Computed values

Crystal & Symmetry & System & observed & Theory & Remark & Result \\
\hline
tetragonal Co9B2Ge4 & I-42m & under uniaxial strain of +3% in the [001] direction & - & SevenNet-0 (machine-learned potential) & - & atomic volume 11.0 Å³/atom \\
wolframite indium orthotantalate & - & under uniaxial strain of -2% in the [100] direction & - & vdW-DF2 & doubtful & orientationally averaged effective hole mass (harmonic average) 2.173 m0 \\
rhombohedral RaPtCl6 & R-3m & -0.75% biaxial strain parallel to (0001) & - & PBEsol & - & median of the optical transition energies 5.662 eV; strain energy 0.455 meV atom⁻¹; half-trace of the in-plane stress tensor (compression negative) -0.273 GPa \\
monoclinic Ge4SSe2Te & Pm & [010], [100] shear strain component = +1.5% & - & rev-vdW-DF2 & - & me* 0.27 m0 \\
tetragonal Ba2SrSn2O7 & I4/mmm & - & - & PBEsol & - & atomic volume 15.0 Å³/atom \\
MnFe & P-6m2 & P-6m2 order with 56% unlike pairs & - & r2SCAN & doubtful: the cells may be in different spin or electronic states, so their differences needn't come from the stated change & energy difference ΔE with respect to the P-3m1 ordered configuration 12.29 meV atom⁻¹ \\
Mn5Ga2Ge & I-4m2 & - & - & HSE12s & not the ground state & density of electronic states g(E) within roughly 0.4 eV on either side of the Fermi level 0.371 states/eV per atom; highest spin magnetic moment among all atomic sites 4.189 μ_B \\
monoclinic ScBiO3 & Cc & - & - & MS0 & - & calculated bandgap energy 2.83 eV \\
monoclinic Cu2HgSiSeS2Te & Cm & - & - & TASK & doubtful & orientationally averaged effective hole mass (harmonic average) 0.885 m0 \\
tetragonal Fe2Co2Al3Si & P4/mmm & under uniaxial strain of +1% in the [001] direction & - & PBEsol & - & density of electronic states g(E) within roughly 0.2 eV on either side of the Fermi level 0.727 states/eV per atom; spin polarisation in the vicinity of the Fermi level -40.42 %; highest spin magnetic moment among all atomic sites 0.430 μ_B; strain energy -0.282 meV atom⁻¹; applied uniaxial stress (σ > 0 for tension) 2.119 GPa \\
cubic TiRhCoCu & F-43m & - & - & r2SCAN & - & density of electronic states g(E) within roughly 0.2 eV on either side of the Fermi level 0.846 states/eV per atom; mean Fermi velocity ⟨vF⟩ 2.417 10⁵ m/s; spin polarisation in the vicinity of the Fermi level -71.71 %; GH 55.05 GPa; E_Hill 150.0 GPa; c11 210.3 GPa \\
orthorhombic Pt2B & Pnnm & - & - & mBEEF & doubtful: it includes the strain energy of another functional's geometry & formation energy per atom -0.23 eV atom⁻¹ \\
rhombohedral Rb3VSeTe3 & R3m & fixed Rb3NbSeTe3 cell & - & rSCAN & - & calculated Eg^dir 0.956 eV \\
orthorhombic GaB2N2As & Fmm2 & - & - & r²SCAN+rVV10 & - & orientationally averaged effective hole mass (harmonic average) 0.858 m0 \\
InGaN2 & P-3m1 & - & In0.5Ga0.5N (alloy, wurtzite, P63mc): band gap = 1.75 eV (film, 295 K, optical absorption) & M05 & - & calculated Eg^dir 2.395 eV; median of the optical transition energies 7.664 eV \\
tetragonal NbPd & P4/mmm & - & - & LDA & - & formation energy per atom -0.36 eV atom⁻¹ \\
tetragonal Ti4CrC2N3 & I4mm & - & - & HSEsol & not the ground state & calculated bandgap energy 0.00 eV \\
trigonal Al2BN2Sb & P3m1 & - & - & HSEsol & - & density of electronic states g(E) within roughly 0.4 eV on either side of the Fermi level 0.092 states/eV per atom \\
ZrS3 & Cmcm & +1% uniaxial strain along [001] & - & HSE06+D3 & - & atomic volume 21.6 Å³/atom \\
monoclinic BeZnSi2P4 & C2 & - & - & sX-LDA & - & calculated bandgap energy 1.61 eV \\
orthorhombic La3TaS7 & Cmcm & - & - & SevenNet-l3i5 (machine-learned potential) & - & GH 21.04 GPa; E_Hill 55.12 GPa; Poisson's ratio (Voigt–Reuss–Hill average) 0.310; longitudinal wave velocity of the polycrystalline aggregate 3.923 km s⁻¹; transverse wave speed cT in a polycrystalline solid 2.059 km s⁻¹; Debye temperature derived from elastic moduli 234.4 K \\
hexagonal CoNiPt2 & P-6m2 & - & - & r²SCAN+rVV10 & - & formation energy per atom -0.04 eV atom⁻¹ \\
orthorhombic Mn2Ga2AlIn & Amm2 & - & - & BEEF-vdW & - & magnetic moment 0.48 μB/atom \\
tetragonal ScTiRu6B & I-4m2 & - & - & PBEsol & - & R(589 nm) 64.30 %; optical extinction coefficient at a wavelength of 589 nm 4.397; refractive index n (λ = 193 nm) 1.124; optical extinction coefficient at a wavelength of 193 nm 2.145 \\
orthorhombic NbCrB2 & Amm2 & - & - & SCAN & - & calculated bandgap energy 0.00 eV \\
orthorhombic Ba3GeAlSn2 & Imm2 & under uniaxial strain of -4.5% in the [100] direction & - & r2SCAN & - & density of electronic states g(E) within roughly 0.2 eV on either side of the Fermi level 0.503 states/eV per atom; strain energy 15.12 meV atom⁻¹; applied uniaxial stress (σ > 0 for tension) -3.126 GPa \\
monoclinic Sr4Ni3PdIn4 & Pm & -2% biaxial strain parallel to (010) & - & PBEsol & - & atomic volume 22.5 Å³/atom \\
tetragonal MgC2 (magnesium dicarbide) & I4/mmm & - & c = 5.03 Å (CaC2 type); MgC2 (tetragonal, ThC2 type): density = 2.07 g/cm³ (X-ray) & PBEsol & - & density 2.235 g/cm^3; mean nearest-neighbour distance 1.568 angstrom; lattice parameter a 3.573 angstrom; c-axis lattice parameter 5.624 angstrom; mean bond length between the Mg site and its 10 nearest neighbours 2.519 angstrom \\
tetragonal Au2CuPbS4 & I-42m & - & - & rMS-RPBEl & doubtful: it includes the strain energy of another functional's geometry & formation energy per atom 0.10 eV atom⁻¹ \\
HfZrAl4 & F-43m & - & - & PET-OMAD-S (machine-learned potential) & - & softest optical mode frequency at q = 0 (negative if unstable) 130.6 cm⁻¹ \\
Na2Mn3Cl8 & R-3m & spins up-up-down & - & B1WC & - & calculated bandgap energy 4.31 eV \\
rhombohedral Ti4Ru & R-3m & - & - & r2SCAN & - & formation energy per atom -0.36 eV atom⁻¹ \\